SiGe (space group Pm), +1% biaxial strain in the (001) plane | PET-OMAD-S (machine-learned potential) | volume: 21.6 Å³ per atom
cubic Sn (space group #221) | r2SCAN meta-GGA | volume: 28.5 Å³ per atom [measured: Sn (I41/amd): volume 27.06 Å³/atom (298 K, diffraction)]
orthorhombic ordered InSb<sub>0.875</sub>As<sub>0.125</sub> (space group #42) | GGA-PBEsol | density: 5.670 g/cm³ | mean distance to the nearest neighbour: 2.766 Å | lattice constant a: 9.148 Å | lattice constant b: 18.29 Å | lattice constant c: 12.92 Å | mean distance from the Sb site to its 4 nearest neighbours: 2.820 Å
tetragonal Hf<sub>2</sub>PtZn (space group #99) | GGA-PBE | volume: 18.3 Å³ per atom
hexagonal VN (space group #186) | r2SCAN meta-GGA | density: 5.089 g/cm³ | mean distance to the nearest neighbour: 1.860 Å | lattice constant a: 2.995 Å | lattice constant c: 5.455 Å | mean distance from the V site to its 4 nearest neighbours: 1.916 Å [measured: VN (Fm-3m): density 6.1 g/cm³ (300 K)]
trigonal GeSb<sub>4</sub>Te<sub>4</sub> (space group #164) | rev-vdW-DF2 | lattice constant a: 4.316 Å | lattice constant c: 17.34 Å | density: 6.355 g/cm³ | mean distance to the nearest neighbour: 3.001 Å [measured: GeSb4Te4 (trigonal): density 6.507 g/cm³ (calculated from X-ray cell)]
rhombohedral ordered CdS<sub>0.8</sub>Se<sub>0.2</sub> (space group #160) | GGA-PBE | calculated smallest direct gap: 0.679 eV
orthorhombic TaSiCSn (space group #25) | PET-MAD-S 1.6 (machine-learned potential) | volume: 16.8 Å³ per atom